{"formula": "hexagonal ReB2", "sg": "P6_3/mmc", "xc": "r2SCAN", "DOS near EF (about ±0.2 eV) [states/eV per atom]": 0.198}
{"formula": "Ge1 Ir1 Pt1 Si1", "sg": "Pmn2_1", "xc": "PBEsol", "DOS near EF (about ±0.2 eV) [states/eV per atom]": 0.141}
{"formula": "niobium molybdenum nitride (NbMoN2)", "sg": "P-6m2", "xc": "LDA", "DOS near EF (about ±0.2 eV) [states/eV per atom]": 0.428, "average electron speed at the Fermi level [10⁵ m/s]": 4.111}
{"formula": "intermetallic TiIr2Al", "sg": "P4/mmm", "case": "with the lattice vectors of TiCo2Al", "xc": "RPBE", "DOS near EF (about ±0.2 eV) [states/eV per atom]": 0.842, "average electron speed at the Fermi level [10⁵ m/s]": 3.058}
{"formula": "ordered TiNiGe0.5Si1.5", "sg": "Pm", "case": "ε_biax = +2% in the (001) plane", "xc": "r2SCAN", "DOS near EF (about ±0.2 eV) [states/eV per atom]": 0.602}
{"formula": "Hg3 P4 Sb2", "sg": "P-43m", "xc": "PBEsol", "remark": "doubtful", "DOS near EF (about ±0.2 eV) [states/eV per atom]": 0.163}
{"formula": "C1b MnNiSb", "xc": "PBEsol", "DOS near EF (about ±0.2 eV) [states/eV per atom]": 0.240, "average electron speed at the Fermi level [10⁵ m/s]": 8.179, "spin polarization around the Fermi energy [%]": 93.31, "maximum site-projected spin moment [μ_B]": 3.618, "measured": "ordered moment = 3.79 μB (for Mn, 15 K, polarized neutron scattering)"}
{"formula": "AuCuCl2", "sg": "P4/mmm", "case": "on the lattice of AgCuCl2", "xc": "PBE", "remark": "doubtful", "DOS near EF (about ±0.2 eV) [states/eV per atom]": 0.198}
{"formula": "vanadium cobalt germanide (VCo2Ge)", "sg": "Fm-3m", "xc": "PBE", "DOS near EF (about ±0.2 eV) [states/eV per atom]": 0.863, "average electron speed at the Fermi level [10⁵ m/s]": 1.855, "spin polarization around the Fermi energy [%]": 73.35, "maximum site-projected spin moment [μ_B]": 1.062}
{"formula": "iron indium oxide (Fe2InO4)", "sg": "R-3m", "case": "ε_biax = -3% in the (0001) plane", "xc": "PBEsol", "DOS near EF (about ±0.2 eV) [states/eV per atom]": 0.600, "spin polarization around the Fermi energy [%]": -69.03, "maximum site-projected spin moment [μ_B]": 3.742, "E_strain [meV per atom]": 21.30, "average in-plane normal stress (+ tensile, − compressive) [GPa]": -9.380}
{"formula": "Hg2PBr", "sg": "R3m", "xc": "PBEsol", "DOS near EF (about ±0.2 eV) [states/eV per atom]": 0.134}
{"formula": "ScMgBiSb", "sg": "P4/nmm", "case": "on the lattice of LaMgBiSb", "xc": "PBEsol", "DOS near EF (about ±0.2 eV) [states/eV per atom]": 0.618}
{"formula": "ordered In0.5Ga0.5P", "sg": "Pmmn", "xc": "r2SCAN", "DOS near EF (about ±0.2 eV) [states/eV per atom]": 0.288}
{"formula": "vanadium molybdenum nitride (VMoN2)", "sg": "P4/mmm", "xc": "revTPSS", "DOS near EF (about ±0.2 eV) [states/eV per atom]": 0.745, "spin polarization around the Fermi energy [%]": 13.37, "maximum site-projected spin moment [μ_B]": 0.910}
{"formula": "copper antimonide (Cu3Sb2)", "sg": "Pn-3m", "xc": "r2SCAN", "DOS near EF (about ±0.2 eV) [states/eV per atom]": 0.576}
{"formula": "tantalum niobium vanadium nitride (TaNbVN3)", "sg": "P3m1", "case": "-1.5% axial strain in the [0001] direction", "xc": "PBEsol", "DOS near EF (about ±0.2 eV) [states/eV per atom]": 0.142}